Simulation summary

Task: estimate the HSE06 result for a Te_S center (site 2 of 2) in a sheet of ZrS2I2 (1 in 12).
Answer: a-axis length 7.381 angstrom, unit-cell edge length b 12.52 angstrom, vertical height h between the lowest and highest atoms 4.011 angstrom, mean nearest-neighbor distance dNN of the dopant site 2.375 angstrom and per-atom area change ΔA/A0 1.026 %

Task: estimate the r2SCAN result for an I_Te center (site 2 of 7) in Hg6CdTe7 (space group Cm, No. 8) (1 in 21).
Answer: a-axis length 15.52 angstrom, unit-cell edge length b 4.675 angstrom, lattice parameter c 13.96 angstrom, ⟨dNN⟩ (dopant site, 4-fold coordination) 3.198 angstrom and volume change per atom 1.372 %

Q: What does PBEsol give for Ni3Co (space group R-3m, No. 166)?
A: The a-axis length is 2.445 angstrom, the lattice parameter c is 24.05 angstrom, the theoretical density is 9.399 g/cc, the mean distance to the closest neighbouring atom is 2.442 angstrom and the minimum atomic pair distance r_min is 2.441 angstrom.

Task: estimate the r2SCAN result for an ultrathin sheet of Hf3S4Se2.
Answer: a-axis length 6.390 angstrom and vertical height h between the lowest and highest atoms 3.006 angstrom

Q: What does r2SCAN give for Al2Sr3Ge4 (space group C2/m, No. 12)?
A: The a-axis length is 12.75 angstrom, the unit-cell edge length b is 4.174 angstrom and the lattice parameter c is 8.884 angstrom.

Q: What does r2SCAN+D3(BJ) give for ThCaBr6 (space group Pmma, No. 51)?
A: The a-axis length is 9.089 angstrom, the unit-cell edge length b is 4.204 angstrom, the lattice parameter c is 12.24 angstrom, the theoretical density is 5.337 g/cc, the mean distance to the closest neighbouring atom is 2.969 angstrom and the mean separation ⟨d⟩ between thorium and its 8 closest neighbors is 2.989 angstrom.

Q: What does r2SCAN give for HfTa2Ge2 (space group P4/mbm)?
A: The a-axis length is 6.953 angstrom and the lattice parameter c is 3.533 angstrom.

Task: estimate the r2SCAN result for an As_O center (site 1 of 3) in Mg3V2O8 (magnesium orthovanadate) (space group Cmce, No. 64) (1 in 16).
Answer: a-axis length 6.438 angstrom, unit-cell edge length b 11.71 angstrom, lattice parameter c 8.344 angstrom, mean nearest-neighbor distance dNN of the dopant site 2.275 angstrom and volume change per atom 9.825 %

Task: estimate the r2SCAN result for ZrHfGe2As2 (space group P4mm, No. 99).
Answer: a-axis length 3.672 angstrom and lattice parameter c 8.319 angstrom

Q: What does r2SCAN give for a Mn_Fe center in AuFe4Zr (space group F-43m, No. 216) (1 in 16)?
A: The a-axis length is 6.988 angstrom, the ⟨dNN⟩ (dopant site, 6-fold coordination) is 2.513 angstrom and the volume change per atom is 0.515 %.

Task: estimate the HSE06 result for Sr2ZnGe2OS6 (space group P-421m).
Answer: a-axis length 9.470 angstrom, lattice parameter c 6.220 angstrom, theoretical density 3.538 g/cc, mean distance to the closest neighbouring atom 2.229 angstrom and mean separation ⟨d⟩ between zinc and its 4 closest neighbors 2.336 angstrom
In experiments on Sr2ZnGe2OS6 (P-421m), a = 9.431, c = 6.184 Å (295 K, powder X-ray diffraction) and the density is 3.588 g/cm³ (tetragonal, calculated from X-ray cell).

Q: What does r2SCAN give for a Ba_Sr center (next to 10 Ag and 8 Zn) in Zn5Ag5Sr2 (space group Pmmm, No. 47) (1 in 4)?
A: The a-axis length is 4.464 angstrom, the unit-cell edge length b is 5.495 angstrom, the lattice parameter c is 9.901 angstrom, the ⟨dNN⟩ (dopant site, 18-fold coordination) is 3.522 angstrom and the volume change per atom is 1.713 %.

Task: estimate the r2SCAN result for a N_O center in anti-CdI2-type dititanium oxide (5.56% N).
Answer: a-axis length 2.956 angstrom, lattice parameter c 4.804 angstrom, ⟨dNN⟩ (dopant site, 6-fold coordination) 2.097 angstrom and volume change per atom 0.079 %

Task: estimate the r2SCAN result for NbTi2Si6 (space group C222, No. 21).
Answer: a-axis length 4.745 angstrom, unit-cell edge length b 8.189 angstrom, lattice parameter c 6.568 angstrom, theoretical density 4.647 g/cc, mean distance to the closest neighbouring atom 2.559 angstrom and minimum atomic pair distance r_min 2.529 angstrom

Q: What does PBEsol give for HgSbP (space group P3m1)?
A: The a-axis length is 3.826 angstrom, the lattice parameter c is 5.429 angstrom, the theoretical density is 8.526 g/cc, the mean distance to the closest neighbouring atom is 2.720 angstrom and the minimum atomic pair distance r_min is 2.660 angstrom.

Task: estimate the r2SCAN result for a Ti_Nb center (site 3 of 3) in AuNb7 (space group P4/mmm, No. 123) (1 in 28).
Answer: a-axis length 6.523 angstrom, lattice parameter c 3.356 angstrom, ⟨dNN⟩ (dopant site, 14-fold coordination) 3.030 angstrom and volume change per atom -0.245 %

Task: estimate the r2SCAN result for Al5Ag3 (space group P3m1, No. 156).
Answer: a-axis length 2.910 angstrom and lattice parameter c 35.82 angstrom

Task: estimate the r2SCAN result for vanadium replacing Pt in A15 PtNb3 (1 in 8).
Answer: a-axis length 5.171 angstrom, ⟨dNN⟩ (dopant site, 12-fold coordination) 2.857 angstrom and volume change per atom -0.043 %

Q: What does r2SCAN give for a Mo_Ta center (site 2 of 2) in IrTa (space group Pmma, No. 51) (1 in 12)?
A: The a-axis length is 13.75 angstrom, the unit-cell edge length b is 2.849 angstrom, the lattice parameter c is 4.828 angstrom, the ⟨dNN⟩ (dopant site, 12-fold coordination) is 2.800 angstrom and the volume change per atom is -0.620 %.

Task: estimate the r2SCAN result for BaSr2CaSe4 (space group P2/m).
Answer: a-axis length 7.710 angstrom, unit-cell edge length b 4.452 angstrom and lattice parameter c 7.720 angstrom

Q: What does r2SCAN give for a Ga_Ti center in a sheet of TiHfSSe3 (1 in 6)?
A: The a-axis length is 3.685 angstrom, the unit-cell edge length b is 6.260 angstrom, the vertical height h between the lowest and highest atoms is 3.359 angstrom, the ⟨dNN⟩ (dopant site, 6-fold coordination) is 2.760 angstrom and the per-atom area change ΔA/A0 is 0.507 %.

Task: estimate the PBEsol result for Fe4RuZr5 (space group P4/mmm, No. 123).
Answer: a-axis length 3.154 angstrom, lattice parameter c 15.71 angstrom, theoretical density 8.291 g/cc, mean distance to the closest neighbouring atom 2.722 angstrom and minimum atomic pair distance r_min 2.715 angstrom

Task: estimate the PBEsol result for a F_O center in double perovskite UMgBa2O6 (1 in 18).
Answer: a-axis length 8.359 angstrom, ⟨dNN⟩ (dopant site, 2-fold coordination) 2.187 angstrom and volume change per atom 0.712 %

Task: estimate the r2SCAN result for Ag4Cu3 (space group I4/mmm).
Answer: a-axis length 2.858 angstrom, lattice parameter c 25.42 angstrom, theoretical density 9.954 g/cc, mean distance to the closest neighbouring atom 2.643 angstrom and minimum atomic pair distance r_min 2.464 angstrom

Task: estimate the r2SCAN result for a Pb_W center in body-centered cubic tungsten (1 in 54).
Answer: a-axis length 3.177 angstrom, ⟨dNN⟩ (dopant site, 8-fold coordination) 2.833 angstrom and volume change per atom 0.682 %

Q: What does r2SCAN+rVV10 give for SnS (space group P21/m)?
A: The a-axis length is 4.252 angstrom, the unit-cell edge length b is 4.014 angstrom and the lattice parameter c is 5.974 angstrom.

Q: What does r2SCAN give for Zn2HgCd3Te6 (space group P3m1, No. 156)?
A: The a-axis length is 4.528 angstrom and the lattice parameter c is 22.31 angstrom.

Task: estimate the PBEsol result for a Nb_Ti center in PtCoMnTi (space group F-43m, No. 216) (1 in 8).
Answer: a-axis length 6.024 angstrom, ⟨dNN⟩ (dopant site, 8-fold coordination) 2.639 angstrom and volume change per atom 0.689 %

Q: What does r2SCAN give for MgSrBa2 (space group P4/mmm, No. 123)?
A: The a-axis length is 4.410 angstrom, the lattice parameter c is 10.76 angstrom, the theoretical density is 3.067 g/cc, the mean distance to the closest neighbouring atom is 3.926 angstrom and the minimum atomic pair distance r_min is 3.765 angstrom.

Q: What does r2SCAN+D3(BJ) give for a Ca_Ta center (site 1 of 2) in 4Hb-tantalum disulfide (1 in 12)?
A: The a-axis length is 3.395 angstrom, the lattice parameter c is 23.70 angstrom, the ⟨dNN⟩ (dopant site, 6-fold coordination) is 2.632 angstrom and the volume change per atom is 3.010 %.

Task: estimate the r2SCAN result for a Cl_I center in Ba4N2HI (space group R-3m, No. 166) (1 in 4).
Answer: a-axis length 4.102 angstrom, lattice parameter c 45.23 angstrom, ⟨dNN⟩ (dopant site, 6-fold coordination) 3.528 angstrom and volume change per atom -1.600 %

Task: estimate the PBEsol result for Ge substituting for In in Ce2Pd2In (space group P4/mbm) (1 in 6).
Answer: a-axis length 7.630 angstrom, lattice parameter c 3.774 angstrom, ⟨dNN⟩ (dopant site, 14-fold coordination) 3.306 angstrom and volume change per atom -1.006 %